Calculated properties

We ran PBEsol on the (100) face of CdZn2S3 (space group Cmc21) (17.8 Å film) (remark: doubtful: it includes the strain energy of another functional's geometry) and found that its surface formation energy is 0.5 J/m2. We ran PBEsol on AuZnGa (space group P-62m) (remark: without LO-TO splitting) and found that its ω_max(Γ) is 195 cm⁻¹. We ran PBEsol on Ge substituting for Si in Pt2Si (space group I4/mmm) (1 in 8) and found that its substitution energy is 1.1 eV. When the (110) surface of RuZnB4 (space group Pmm2) (9.8 Å film) is calculated with PBEsol, the E_vac − E_F is 4.2 eV. We ran PBEsol on Sb incorporated on the Co sublattice (Sb_Co) in CoLi2Cl4 (space group Cmmm) (1 in 4) and found that its total spin magnetic moment of the cell is 7.999 μ_B and its maximum spin magnetic moment on a single atom is 2.340 μ_B. When a 2D slab of B2CTe (space group P3m1) (3 layers) is calculated with r2SCAN (remark: doubtful: differences from other cells or methods may come from unequal k-meshes, smearings or other settings), the DOS within ~0.2 eV of E_F is 0.234 states/eV per atom. When AlB2P2As (space group P3m1) is calculated with PBE+D3(BJ), the electron effective mass is 0.38 m₀. We ran r2SCAN on a neutral Mo antisite on the Te site (Mo_Te) (next to 3 Re) in Re3MoS4Te4 (space group R3m) (48-atom cell) and found that its DOS within ~0.4 eV of E_F is 0.262 states/eV per atom. When the (010) face of SnSi5 (space group Imm2) (11.9 Å film, hydrogen-capped) is calculated with PW91 (remark: doubtful: it includes the strain energy of another functional's geometry), the γ (relative to bulk and molecular H2) is 0.124 J/m2. We ran PBE on a neutral I antisite on the Ag site (I_Ag) in Ag2CsI3 (space group Cmcm) (24-atom cell, from the pure elements) (remark: doubtful: it includes the strain energy of another functional's geometry) and found that its energy of formation is 0.7 eV. We ran r2SCAN+rVV10 on S substituting for Se (site 2 of 4) in NbW3Se8 (space group P-6m2) (1 in 24) and found that its DOS within ~0.4 eV of E_F is 0.226 states/eV per atom. When cubic aluminum arsenide is calculated with PET-OMat-S (machine-learned potential), the average volume per atom is 24 Å^3/atom. Experiment gives AlAs (F-43m) a volume of 22.67 Å³/atom (diffraction). We ran rev-vdW-DF2 on the (0001) face of corundum-type indium oxide (12.3 Å film) and found that its ionization potential (IP) is 6.5 eV. As measured, In2O3 (Ia-3) has an ionisation energy of 8.15 eV. When the (110) face of zircon-type lutetium phosphate (4.8 Å film) is calculated with PET-OMat-S (machine-learned potential), the surface formation energy is 0.9 J/m2. We ran r2SCAN on a neutral Ni antisite on the Cu site (Ni_Cu) in L10 CuNi (space group P4/mmm) (32-atom cell) and found that its total spin magnetic moment of the cell is 7.499 μ_B and its maximum spin magnetic moment on a single atom is 0.759 μ_B. When the (010) face of Mo2W (space group Fmmm) (11.1 Å film) is calculated with PBEsol, the E_vac − E_F is 4.7 eV.